Calculated properties

NiAgPd2Sn2 [P3m1] | r2SCAN meta-GGA | mean atomic volume 16.6 Å^3/atom
GeNi3SiTi [P-6m2, No. 187], under 2 GPa pressure | PET-MAD-S 1.6 (machine-learned potential) | mean atomic volume 12.3 Å^3/atom
Al6Cu3PtRu2 [P4/mmm, No. 123] | PET-OMat-S (machine-learned potential) | mean atomic volume 13.6 Å^3/atom
Al3As2GaPSb [Imm2, No. 44], Imm2 ordering, 50% unlike pairs | GGA-PBEsol | mean atomic volume 23.6 Å^3/atom
orthorhombic PdSn, uniaxial [100] strain of -0.75% | GGA-PBEsol | mean atomic volume 18.9 Å^3/atom [experiment: unstrained PdSn (Pnma): volume 18.74 Å³/atom (diffraction)]
CMg2NTi4 [P-3m1, No. 164], uniaxial [0001] strain of -1% | GGA-PBEsol | mean atomic volume 14.7 Å^3/atom
BaCuSO [Pmmm], -0.75% uniaxial strain along [001] | AM05 | mean atomic volume 19.9 Å^3/atom
Ge3Cl2Br4 [P-3m1], +1.2% biaxial strain in the (0001) plane | rev-vdW-DF2 | mean atomic volume 28.6 Å^3/atom